Simulation summary

crystal; symmetry; theory; formation energy [eV per atom]; experiment
BaMg(SO₄)₂; R3̄; r²SCAN; -2.3; -
YbRu₂Ge₂; I4/mmm; r²SCAN; -0.6; -
Cu₂(OH)₃Cl; P2₁/m; r2SCAN+rVV10; -0.9; Cu4Cl2(OH)6 (atacamite, Pnma): formation enthalpy = -396.2 kcal/mol
MgV2O2F8; C2/m; r2SCAN+rVV10; -3.1; -
6H-CdI₂; P3m1; r2SCAN+rVV10; -0.7; CdI2 (hexagonal): formation enthalpy = -0.7024 eV/atom (298 K)
Sm₂Sn₂O₇; Fd3̄m; r²SCAN; -2.8; formation enthalpy = -3059 kJ/mol (drop solution calorimetry with the oxides' enthalpies)
RuTa₄S₈; P6₃/mmc; r²SCAN; -1.2; -
FeF₃; Fd3̄m; r2SCAN+U; -2.6; FeF3 (R-3c): formation enthalpy = -1042.3 kJ/mol (298 K)
SrCaZnAs₂; Cmc2₁; r2SCAN+rVV10; -1.2; -
Mn(HSO₄)₂; P2₁/c; r2SCAN+U; -1.6; formation enthalpy = -458 kcal/mol (298 K, solution calorimetry)
In₂Te₂Se; I4₁md; r2SCAN+rVV10; -0.4; -
BaLa₂O₄; Fd3̄m; r²SCAN; -3.4; -